Computed values

Task: estimate the DFT-r2SCAN result for Cd<sub>2</sub>ZnMgO<sub>4</sub> (Cmc2<sub>1</sub>) (-3.6% biaxial strain in the (010) plane).
Answer: cell parameter a 6.535 angstrom, b lattice parameter 12.55 angstrom, c-axis lattice parameter 5.288 angstrom, density ρ 5.798 g/cm3, average nearest-neighbor distance 2.008 angstrom and d<sub>min</sub>(O–first shell) 1.937 angstrom

Task: estimate the DFT-r2SCAN result for AlAgSSe (Cc).
Answer: cell parameter a 8.280 angstrom, b lattice parameter 8.295 angstrom, c-axis lattice parameter 6.674 angstrom, density ρ 4.481 g/cm3, average nearest-neighbor distance 2.363 angstrom and cell angle beta (conventional cell) 127.3 °

Task: estimate the DFT-PBEsol result for zinc-blende CuCl (F-43m).
Answer: cell parameter a 5.287 angstrom, density ρ 4.451 g/cm3 and average nearest-neighbor distance 2.289 angstrom
In the lab, it shows a = 5.41 Å (zincblende (B3), 298 K) and a density of 4.136 g/cm³ (nantokite, 298 K).

Task: estimate the DFT-PBEsol result for In<sub>2</sub>Sc<sub>5</sub>N<sub>7</sub> (I4/mmm) (-1.5% biaxial strain in the (001) plane).
Answer: cell parameter a 3.147 angstrom, c-axis lattice parameter 32.23 angstrom, density ρ 5.750 g/cm3, average nearest-neighbor distance 2.221 angstrom, d<sub>min</sub>(In–first shell) 2.225 angstrom and longest In–X distance (X = first-shell neighbor) 2.375 angstrom

Task: estimate the DFT-PBEsol result for MgCaAsI (Pmm2).
Answer: cell parameter a 4.498 angstrom, b lattice parameter 4.714 angstrom, c-axis lattice parameter 6.749 angstrom, density ρ 3.089 g/cm3, average nearest-neighbor distance 2.720 angstrom and d<sub>min</sub>(I–first shell) 3.059 angstrom

Task: estimate the DFT-PBE result for Mg<sub>2</sub>SSe (P3m1).
Answer: cell parameter a 4.150 angstrom, c-axis lattice parameter 6.679 angstrom, density ρ 2.661 g/cm3, average nearest-neighbor distance 2.498 angstrom, d<sub>min</sub>(Se–first shell) 2.560 angstrom and longest Se–X distance (X = first-shell neighbor) 2.602 angstrom

Q: What does DFT-PBEsol give for RuVO4 (Cmmm)?
A: The cell parameter a is 6.520 angstrom, the b lattice parameter is 6.621 angstrom, the c-axis lattice parameter is 2.748 angstrom, the density ρ is 6.047 g/cm3, the average nearest-neighbor distance is 1.901 angstrom and the d<sub>min</sub>(V–first shell) is 1.887 angstrom.

Task: estimate the PBE+D3(BJ) result for AuAgLi<sub>3</sub>F<sub>5</sub> (Imm2).
Answer: cell parameter a 2.877 angstrom, b lattice parameter 4.105 angstrom, c-axis lattice parameter 17.95 angstrom, density ρ 6.590 g/cm3 and average nearest-neighbor distance 2.032 angstrom

Q: What does PBE+D3(BJ) give for AlB<sub>5</sub>N<sub>4</sub>P<sub>2</sub> (P3m1)?
A: The cell parameter a is 2.671 angstrom, the c-axis lattice parameter is 20.47 angstrom, the density ρ is 2.612 g/cm3 and the average nearest-neighbor distance is 1.655 angstrom.

Q: What does DFT-PBE give for Ge3N4 (I-43d)?
A: The cell parameter a is 6.897 angstrom, the density ρ is 5.545 g/cm3 and the average nearest-neighbor distance is 1.872 angstrom.
When Ge3N4 (phase not stated) is measured, the density is 5.24 g/cm³ (298 K).

Q: What does DFT-PBE give for InTi (R-3m)?
A: The cell parameter a is 3.099 angstrom, the c-axis lattice parameter is 14.50 angstrom, the density ρ is 6.718 g/cm3, the average nearest-neighbor distance is 3.007 angstrom and the min. NN distance for In is 3.007 angstrom.

Task: estimate the DFT-PBE result for Pb<sub>2</sub>SnCGe<sub>2</sub> (P3m1).
Answer: cell parameter a 3.662 angstrom, c-axis lattice parameter 13.27 angstrom, density ρ 7.437 g/cm3 and average nearest-neighbor distance 2.562 angstrom

Task: estimate the DFT-PBE result for L10 FeNi (P4/mmm) (-0.75% uniaxial strain along [001]).
Answer: cell parameter a 2.522 angstrom, c-axis lattice parameter 3.546 angstrom, density ρ 8.432 g/cm3, average nearest-neighbor distance 2.515 angstrom, d<sub>min</sub>(Fe–first shell) 2.515 angstrom and longest Fe–X distance (X = first-shell neighbor) 2.522 angstrom
Experimentally, unstrained FeNi (P4/mmm) has a = 2.533, c = 3.582 Å (diffraction). Experimentally, unstrained FeNi (tetrataenite, P4/mmm) has a density of 8.275 g/cm³ (calculated from cell).

Q: What does DFT-PBEsol give for CoPd3Si4 (Pm) (+1.2% biaxial strain in the (001) plane)?
A: The cell parameter a is 5.533 angstrom, the b lattice parameter is 3.381 angstrom, the c-axis lattice parameter is 5.930 angstrom, the density ρ is 7.342 g/cm3, the average nearest-neighbor distance is 2.354 angstrom and the d<sub>min</sub>(Si–first shell) is 2.304 angstrom.

Q: What does DFT-PBEsol give for HfWO4 (Pc)?
A: The cell parameter a is 5.005 angstrom, the b lattice parameter is 5.011 angstrom, the c-axis lattice parameter is 5.284 angstrom, the density ρ is 10.94 g/cm3, the average nearest-neighbor distance is 2.039 angstrom and the cell angle beta (conventional cell) is 102.5 °.

Q: What does DFT-r2SCAN give for Al<sub>3</sub>InO<sub>6</sub> (Cm) (+1.6% biaxial strain in the (010) plane)?
A: The cell parameter a is 12.45 angstrom, the b lattice parameter is 3.013 angstrom, the c-axis lattice parameter is 5.906 angstrom, the density ρ is 4.488 g/cm3, the average nearest-neighbor distance is 1.826 angstrom and the d<sub>min</sub>(O–first shell) is 1.751 angstrom.

Task: estimate the DFT (LDA) result for Sn<sub>2</sub>Ni<sub>3</sub>Sb<sub>2</sub> (C2/m) (+3% uniaxial strain along [001]).
Answer: cell parameter a 11.98 angstrom, b lattice parameter 3.932 angstrom, c-axis lattice parameter 5.324 angstrom, density ρ 8.925 g/cm3, average nearest-neighbor distance 2.533 angstrom and d<sub>min</sub>(Ni–first shell) 2.485 angstrom

Q: What does DFT-PBEsol give for InFe<sub>2</sub>P (P2<sub>1</sub>)?
A: The cell parameter a is 4.538 angstrom, the b lattice parameter is 4.701 angstrom, the c-axis lattice parameter is 5.093 angstrom, the density ρ is 7.894 g/cm3, the average nearest-neighbor distance is 2.273 angstrom and the cell angle beta (conventional cell) is 94.59 °.

Task: estimate the DFT-PBEsol result for Mo<sub>2</sub>VSc (P2/m) (+1.5% biaxial strain in the (010) plane).
Answer: cell parameter a 2.806 angstrom, b lattice parameter 4.214 angstrom, c-axis lattice parameter 5.426 angstrom, density ρ 7.531 g/cm3, average nearest-neighbor distance 2.627 angstrom and d<sub>min</sub>(V–first shell) 2.597 angstrom

Task: estimate the DFT-PBEsol result for ZnCdS<sub>2</sub> (P3m1).
Answer: cell parameter a 3.937 angstrom, c-axis lattice parameter 26.13 angstrom, density ρ 4.580 g/cm3, average nearest-neighbor distance 2.382 angstrom, d<sub>min</sub>(Zn–first shell) 2.315 angstrom and longest Zn–X distance (X = first-shell neighbor) 2.381 angstrom

Q: What does DFT-PBEsol give for CoAl (P213) (+1.5% biaxial strain in the (111) plane)?
A: The cell parameter a is 4.572 angstrom, the density ρ is 5.974 g/cm3, the average nearest-neighbor distance is 2.374 angstrom, the d<sub>min</sub>(Al–first shell) is 2.351 angstrom, the longest Al–X distance (X = first-shell neighbor) is 2.863 angstrom and the strain along the (111) plane normal is -1.218 %.
Experiment gives unstrained CoAl (B2, Pm-3m) a density of 6.14 g/cm³ (from lattice parameters).

Task: estimate the DFT-PBEsol result for Ti<sub>2</sub>ZrHfN<sub>4</sub> (Pmmm) (+2.4% biaxial strain in the (100) plane).
Answer: cell parameter a 3.062 angstrom, b lattice parameter 4.489 angstrom, c-axis lattice parameter 6.365 angstrom, density ρ 8.000 g/cm3, average nearest-neighbor distance 2.199 angstrom and d<sub>min</sub>(Hf–first shell) 2.183 angstrom

Task: estimate the DFT-PBEsol result for GaCuOTe (P3m1) (at 3 GPa).
Answer: cell parameter a 3.515 angstrom, c-axis lattice parameter 6.522 angstrom, density ρ 6.587 g/cm3, average nearest-neighbor distance 2.139 angstrom, d<sub>min</sub>(Te–first shell) 2.506 angstrom and longest Te–X distance (X = first-shell neighbor) 2.759 angstrom

Task: estimate the DFT-PBEsol result for Li2ZnTiH8 (P-1) (-1.5% uniaxial strain along [001]).
Answer: cell parameter a 5.300 angstrom, b lattice parameter 5.730 angstrom, c-axis lattice parameter 7.135 angstrom, density ρ 2.310 g/cm3, average nearest-neighbor distance 1.752 angstrom and d<sub>min</sub>(H–first shell) 1.581 angstrom

Q: What does DFT-PBE give for Ca3CdF8 (Cmmm) (-3% uniaxial strain along [001])?
A: The cell parameter a is 7.928 angstrom, the b lattice parameter is 11.07 angstrom, the c-axis lattice parameter is 3.777 angstrom, the density ρ is 3.852 g/cm3, the average nearest-neighbor distance is 2.351 angstrom and the d<sub>min</sub>(Ca–first shell) is 2.350 angstrom.

Q: What does DFT-r2SCAN give for TiZrPbSnO<sub>6</sub> (Imm2)?
A: The cell parameter a is 5.618 angstrom, the b lattice parameter is 5.678 angstrom, the c-axis lattice parameter is 8.557 angstrom, the density ρ is 6.826 g/cm3, the average nearest-neighbor distance is 2.024 angstrom and the d<sub>min</sub>(O–first shell) is 1.784 angstrom.

Task: estimate the DFT-PBE result for GaAlP2 (R3m).
Answer: cell parameter a 3.896 angstrom, c-axis lattice parameter 19.08 angstrom, density ρ 3.151 g/cm3 and average nearest-neighbor distance 2.384 angstrom

Q: What does DFT-PBE give for HfSnS4 (Cmmm) (-2% biaxial strain in the (001) plane)?
A: The cell parameter a is 8.387 angstrom, the b lattice parameter is 8.537 angstrom, the c-axis lattice parameter is 3.828 angstrom, the density ρ is 5.155 g/cm3, the average nearest-neighbor distance is 2.525 angstrom and the d<sub>min</sub>(Hf–first shell) is 2.517 angstrom.

Task: estimate the PBE+U result for Pd<sub>4</sub>Eu<sub>3</sub>Ge<sub>2</sub>Si<sub>2</sub> (Immm).
Answer: cell parameter a 4.303 angstrom, b lattice parameter 4.438 angstrom and c-axis lattice parameter 24.80 angstrom

Q: What does DFT-PBE give for hexagonal diamond silicon?
A: The cell parameter a is 3.855 angstrom, the c-axis lattice parameter is 6.371 angstrom, the density ρ is 2.275 g/cm3, the average nearest-neighbor distance is 2.366 angstrom and the min. NN distance for Si is 2.366 angstrom.
Experimentally, it has a = 3.8, c = 6.28 Å (Si(IV), hexagonal hP4, 293 K, metastable phase). Experimentally, Si (phase not stated) has a density of 2.33 g/cm³ (77 K).

Q: What does DFT-PBEsol give for In2GaAsSb2 (Pmn21) (-1.2% uniaxial strain along [100])?
A: The cell parameter a is 4.363 angstrom, the b lattice parameter is 13.27 angstrom, the c-axis lattice parameter is 6.259 angstrom, the density ρ is 5.663 g/cm3, the average nearest-neighbor distance is 2.609 angstrom and the d<sub>min</sub>(As–first shell) is 2.458 angstrom.

Task: estimate the DFT (LDA) result for Fe5Ni3 (Cmmm) (+1.2% biaxial strain in the (100) plane) (remark: doubtful).
Answer: cell parameter a 4.787 angstrom, b lattice parameter 14.13 angstrom, c-axis lattice parameter 2.433 angstrom, density ρ 9.188 g/cm3, average nearest-neighbor distance 2.381 angstrom and d<sub>min</sub>(Fe–first shell) 2.368 angstrom